PET-OMat-S (machine-learned potential) predicts that Co₆FeMn (Pmm2) (2/2 superlattice) has a volume per atom of 10.7 Å3/atom.
SevenNet-0 (machine-learned potential) predicts that AgCsO (Cmcm) (remark: doubtful: it relaxed to a cell whose proportions differ from the given one's by over 8%) has a volume per atom of 31.3 Å3/atom. Experimentally, AgCsO (I4/m) has a volume of 27.01 Å³/atom (diffraction).
DFT-PBE predicts that ordered Zn₀.₅Cd₀.₅O (Cm) has a volume per atom of 14.6 Å3/atom.
PET-OMat-S (machine-learned potential) predicts that antiperovskite CGaMn₃ has a volume per atom of 11.0 Å3/atom. Measurements on CGaMn3 (Pm-3m) find a volume of 11.83 Å³/atom (diffraction).
DFT (LDA) predicts that Ge₂Ni₂PdRuSi₂ (Pm) (1/1 superlattice) has a volume per atom of 13.3 Å3/atom.
DFT-PBEsol gives AsGaInN (Pmm2) a volume per atom of 18.6 Å3/atom.
MACE-MPA-0 (machine-learned potential) predicts that AlB₂InN₄ (P3m1) (2/2 superlattice) has a volume per atom of 9.4 Å3/atom.
DFT-PBEsol predicts that ordered Ta₀.₅Nb₀.₅N (Imm2) (1/1 superlattice) has a volume per atom of 10.6 Å3/atom.
PET-OMat-S (machine-learned potential) predicts that CoNiCu2 (P3m1) has a volume per atom of 11.3 Å3/atom.
SevenNet-0 (machine-learned potential) predicts that Ta2Mo (Fmmm) has a volume per atom of 17.4 Å3/atom.
DFT (r2SCAN) predicts that Al₆AuSn (P4/mmm) (1/1 superlattice) has a volume per atom of 17.3 Å3/atom.
r2SCAN+D3(BJ) predicts that HfS₂SeTeZr (Cm) (1/1 superlattice) has a volume per atom of 25.5 Å3/atom.
DFT-PBEsol predicts that Heusler Co₂SnTi (Fm3̄m) has a volume per atom of 13.5 Å3/atom. In experiments on it, the volume is 14.02 Å³/atom (diffraction).
GFN1-xTB (tight binding) gives SiGe (Pmma) (2 + 2 superlattice) a volume per atom of 23.1 Å3/atom.
DFT-PBEsol predicts that ordered EuS₀.₅Te₀.₅ (P4/mmm) has a volume per atom of 28.2 Å3/atom.
SevenNet-l3i5 (machine-learned potential) gives Mn₂Ni₂SSeTe₂ (P3m1) (2/2 superlattice) a volume per atom of 19.3 Å3/atom.